Simulation summary

Formula	Symmetry	Functional	Remark	Enthalpy of formation [eV per atom]	observed
Sn3C2Ge	Imm2	rev-vdW-DF2	-	0.7	-
HfTiSr$_{2}$O$_{6}$	I4/m	PBEsol	doubtful: it includes the strain energy of another functional's geometry	-3.4	-
cubic HfH$_{2}$	-	PBE	-	-0.5	HfH2 (I4/mmm): formation enthalpy = -142 kJ/mol, or -0.4906 eV/atom (H2 reaction calorimetry at 334 K)
Co$_{3}$Ta$_{3}$Ge$_{2}$Si	P$\bar{6}$	SevenNet-0 (machine-learned potential)	-	-0.5	-
Sc$_{3}$GaO$_{6}$	R3	MACE-MPA-0 (machine-learned potential)	-	-3.2	-
PtSnS$_{2}$Se$_{2}$	C2/m	optB88-vdW	doubtful: it includes the strain energy of another functional's geometry	-0.5	-
K2SbNbO6	Pmm2	LAK	doubtful: it includes the strain energy of another functional's geometry	-2.3	-
Pt$_{3}$Pd	P4/mmm	PW91	-	0.0	-